With DFT (r2SCAN), we obtain for MoF$_{3}$ [R$\bar{3}$c] a volume of 14.1 Å³ per atom. In the lab, MoF3 (R-3c) shows a volume of 14.10 Å³/atom (diffraction).
With DFT-PBEsol, we obtain for Bi$_{2}$HgSe$_{2}$Br$_{4}$ [P2$_{1}$/c] a net magnetic moment μ of 0.00 μB/atom.
With DFT (r2SCAN), we obtain for ScAu$_{2}$ [I4/mmm] a theoretical density of 13.25 g cm⁻³, an E$_{hull}$ (compound itself excluded from the hull) of -94 meV per atom and a total density of states (TDOS) at E$_{F}$ of 0.34 per eV per atom.
With derived from G0W0@r²SCAN, we obtain for SnO [P2$_{1}$/c] (start: r²SCAN) a distance of the one-shot GW band gap from 2.3 eV of 0.00 eV.
Calculations on BaCe(BO3)2 [R-3] with DFT (r2SCAN) yield an enthalpy of formation of -3.10 eV/atom.
Calculations on MgZnGa [P63mc] with DFT (r2SCAN) yield a theoretical density of 5.03 g cm⁻³, an E$_{hull}$ (compound itself excluded from the hull) of 39 meV per atom, a cohesive energy E$_{c}$ of 2.13 eV/atom and a total density of states (TDOS) at E$_{F}$ of 0.32 per eV per atom.
Calculations on LaSBr [Pmn2$_{1}$] with DFT-PBE yield a net magnetic moment μ of 0.00 μB/atom.
Calculations on C15 ScAl2 [Fd-3m] with DFT (r2SCAN) yield a net magnetic moment μ of 0.00 μB/atom.
Calculations on CsRbNb2O6 [R3m] with hybrid DFT (HSE06) yield a computed minimum direct energy gap of 4.39 eV.
Calculations on AgSn$_{2}$F$_{5}$ [I4/mmm] with r²SCAN+rVV10 yield an enthalpy of formation of -2.13 eV/atom.
With DFT (r2SCAN), we obtain for MgCu$_{4}$In [F$\bar{4}$3m] a net magnetic moment μ of 0.00 μB/atom.
Calculations on BiAs [R3m] with DFT (r2SCAN) yield a width of the photon-energy interval showing hyperbolic behaviour of 0.00 eV, a chroma C* of 2, a CIE L* of 91, an a* of -1, a b* color value (+ yellow, − blue) of -2 and a solar-weighted absorptance of a planar surface of 26 %.
With r²SCAN+rVV10, we obtain for PbBrCl$_{3}$ [P2$_{1}$/m] an enthalpy of formation of -0.88 eV/atom.
Calculations on NaBa2O [I4/mcm] with DFT-PBEsol yield an enthalpy of formation of -1.32 eV/atom.
With DFT (r2SCAN), we obtain for PdAlO$_{2}$ [P6$_{3}$/mmc] a theoretical density of 6.63 g cm⁻³, an E$_{hull}$ (compound itself excluded from the hull) of -11 meV per atom, a cohesive energy E$_{c}$ of 5.57 eV/atom and a total density of states (TDOS) at E$_{F}$ of 0.11 per eV per atom.
With DFT (r2SCAN), we obtain for NaDyPbSn [P4mm] (remark: 4f moments left out) a net magnetic moment μ of 0.00 μB/atom.